DFT results

HSE06 gives Rh7Ti in #225 (+1% equibiaxial strain in (001)) a calculated energy gap of 0.00 eV. r²SCAN+D3(BJ) gives elemental nitrogen in #194 (remark: doubtful: two programs disagree under rVV10) a volume of 22.3 Å3/atom. LDA gives AgPd3Ti2 in #99 an E_f of -0.53 eV/atom. r2SCAN predicts that GeNiTi in #62 (-0.75% equibiaxial strain in (001)) has a lowest q = 0 optical phonon frequency ν_opt (minus sign if imaginary) of 112.4 1/cm. LDA predicts that Mg4ZnHgO6 in C2/m has an E_f of -2.16 eV/atom. HISS predicts that GaHfMgZn in #47 (at the lattice parameters of MgTiZnGa) (remark: without LO-TO splitting) has a highest Γ-point phonon frequency of 342 1/cm. r2SCAN gives rubidium bisulfide in #63 (+2% equibiaxial strain in (001)) a static relative permittivity of 5.9. LMBJ gives ordered In0.5Al0.5P0.5As0.5 in #25 a calculated energy gap of 1.84 eV. PBEsol predicts that CaCl6CsLa in #149 (at the lattice parameters of CsCaLaBr6) has a lowest q = 0 optical phonon frequency ν_opt (minus sign if imaginary) of 22.04 1/cm, a mean electronic dielectric constant ε∞ of 2.332, a zero-frequency electronic refractive index (directional average) of 1.527 and a birefringence n∥ − n⊥ relative to the optic axis of -0.082. r2SCAN predicts that Fe9Ge in #12 (P = 20 GPa) has a D(E) averaged from about 0.2 eV below to about 0.2 eV above EF of 0.393 states/eV per atom, a degree of spin polarisation around EF of -0.98 % and a maximum local spin moment of 2.607 Bohr magnetons. HSE12s predicts that AsNbP2Ta2 in #38 has a D(E) averaged from about 0.2 eV below to about 0.2 eV above EF of 0.136 states/eV per atom. SOGGA gives AgLaSb2Zn in #156 an E_f of -0.48 eV/atom. r2SCAN gives MgPt in #123 a calculated energy gap of 0.00 eV. HSE06 predicts that Y3AgAl3Si2 in P-62m has a shear modulus (VRH average) of 59.00 GPa, an E_VRH of 145.1 GPa, a c11 of 147.5 GPa, a c12 of 59.80 GPa, a c13 of 55.01 GPa and a c33 of 172.4 GPa. PBEsol+DMFT predicts that ordered Ta0.75Nb0.25NO in #1 has a max. long-lived d moment (PM state) of 0.053 Bohr magnetons and a maximum instantaneous local moment of a d shell of 1.421 Bohr magnetons. r²SCAN+D3(BJ)-ATM predicts that ordered Na2AgBr0.5Cl2.5 in #65 (remark: doubtful: it includes the strain energy of another functional's geometry) has an E_f of -1.63 eV/atom. optB88-vdW gives GeZn5 in #12 (remark: doubtful: it includes the strain energy of another functional's geometry) an E_f of 0.11 eV/atom. r2SCAN gives Na3Ag3Sb2 in R-3m a volume of 25.9 Å3/atom. MS-B86bl predicts that AuLiTlY in #216 (remark: doubtful: the gap is so narrow that the bands may be crossed or inverted) has a calculated energy gap of 0.04 eV. rev-vdW-DF2 gives B2NP in #115 (+1.6% equibiaxial strain in (001)) a hole conductivity effective mass (directional harmonic mean) of 0.301 m_e. MACE-MPA-0 (machine-learned potential) gives ordered Hg0.25Zn0.75Se0.5Te0.5 in #160 a lowest q = 0 optical phonon frequency ν_opt (minus sign if imaginary) of 25.09 1/cm. r²SCAN+rVV10 gives I4InY in #12 an a of 15.65 Å, a unit cell dimension b of 4.428 Å, a unit-cell edge length c of 8.503 Å, a calculated density of 4.622 g/cm³, a mean NN distance of 3.070 Å and a mean separation ⟨d⟩ between indium and its 6 closest neighbors of 3.407 Å. LDA gives YTiF6 in Fm-3m a lowest q = 0 optical phonon frequency ν_opt (minus sign if imaginary) of -36.24 1/cm. r2SCAN gives La3O2S in #164 a ρλ along the c-axis of 14.31 10⁻¹⁶ Ω m². HSE06 gives ordered LiGeAs0.25P0.75 in #160 a volume of 19.2 Å3/atom. HSE06 predicts that Ta2PdAuAl2 in C2/m has a volume of 15.8 Å3/atom. r2SCAN predicts that IrCu2Al3 in P-3m1 has a basal-plane ρe-ph at 300 K of 9.947 μΩ-cm, a ρc (phonon-limited, 300 K) of 13.46 μΩ-cm, a dimensionless electron–phonon coupling λel-ph of 0.337 and an electron mean free path at 300 K of 12.49 nm. HSE06 predicts that zinc-blende GaSb in F-43m has a calculated energy gap of 0.82 eV. Experimentally, GaSb (F-43m) has a band gap of 0.7 eV (zincblende, 300 K). r2SCAN predicts that Zn2SnTeSe3 in Cm has a calculated density of 5.338 g/cm³, a mean NN distance of 2.513 Å, an a of 8.120 Å, a unit cell dimension b of 8.276 Å, a unit-cell edge length c of 5.687 Å and a β angle of the conventional unit cell of 91.65 °. HSE03 predicts that ScCoIr2B2 in Cccm has a D(E) averaged from about 0.4 eV below to about 0.4 eV above EF of 0.275 states/eV per atom. r2SCAN gives Mn2CdZnO4 in I-42m (remark: not the ground state) a c13 of 117.7 GPa, a c33 of 131.2 GPa, a c44 of 37.14 GPa, a maximum local spin moment of 4.191 Bohr magnetons, a Hill-averaged Poisson ratio of 0.414 and a longitudinal acoustic velocity (polycrystalline average) of 5.397 km s⁻¹. HSE06 predicts that AlTi2Zn in #139 (remark: without LO-TO splitting) has a highest Γ-point phonon frequency of 321 1/cm.